formula  symmetry  case  method  result  lab value
fluorite-type nickel disilicide  -  uniaxial strain ε = -1% along [110]  r2SCAN  DOS within ~0.2 eV of EF 0.271 states/eV per atom; average vF 6.687 10⁵ m/s  -
SrZrPd4As2  R-3m, No. 166  at 2 GPa  PBEsol  DOS within ~0.2 eV of EF 0.203 states/eV per atom  -
elemental lithium  P6_3/mmc, No. 194  -  PBE+D3(BJ)  DOS within ~0.2 eV of EF 0.472 states/eV per atom; average vF 7.596 10⁵ m/s  -
Na4Zn2CS2  P4/mmm, No. 123  -  PBEsol  DOS within ~0.2 eV of EF 0.296 states/eV per atom  -
Ru2N  R-3m, No. 166  [0001]–[1-100] shear strain: +3.6%  r2SCAN  DOS within ~0.2 eV of EF 1.043 states/eV per atom; average vF 4.339 10⁵ m/s; ΔE vs. the undeformed cell 2.029 meV/atom; shear stress 1.583 GPa  -
hcp nickel  -  ε_biax = -2.4% in the (11-20) plane  PBEsol  DOS within ~0.2 eV of EF 1.964 states/eV per atom; average vF 2.103 10⁵ m/s; spin polarization near the Fermi level -82.69 %; maximum spin magnetic moment on a single atom 0.618 μB; ΔE vs. the undeformed cell 13.94 meV/atom; mean in-plane stress σ∥ (positive = tensile) -8.331 GPa  unstrained Ni (Fm-3m): ordered moment 0.6 μB (for Ni, reduced to saturation at 0 K)
GaAlNAs  R3m  -  LDA  DOS within ~0.2 eV of EF 0.134 states/eV per atom  -
Ca2P  R-3m, No. 166  ε_biax = -1.5% in the (0001) plane  LDA  DOS within ~0.2 eV of EF 0.591 states/eV per atom; average vF 3.000 10⁵ m/s; ΔE vs. the undeformed cell 2.988 meV/atom; mean in-plane stress σ∥ (positive = tensile) -1.164 GPa  -
PbTiCSn  Pmm2  at 2 GPa  r2SCAN  DOS within ~0.2 eV of EF 0.529 states/eV per atom  -
WTi3Si3Ge  Pm, No. 6  ε_biax = +1.2% in the (001) plane  PBE  DOS within ~0.2 eV of EF 0.577 states/eV per atom; ΔE vs. the undeformed cell 2.755 meV/atom; mean in-plane stress σ∥ (positive = tensile) 2.236 GPa  -
AlW3  Fm-3m, No. 225  -  LDA  DOS within ~0.2 eV of EF 0.803 states/eV per atom; average vF 4.939 10⁵ m/s  -
Hf2SSe2Te  P3m1  +2.4% biaxial strain in the (0001) plane  LDA (VWN)  DOS within ~0.2 eV of EF 0.165 states/eV per atom  -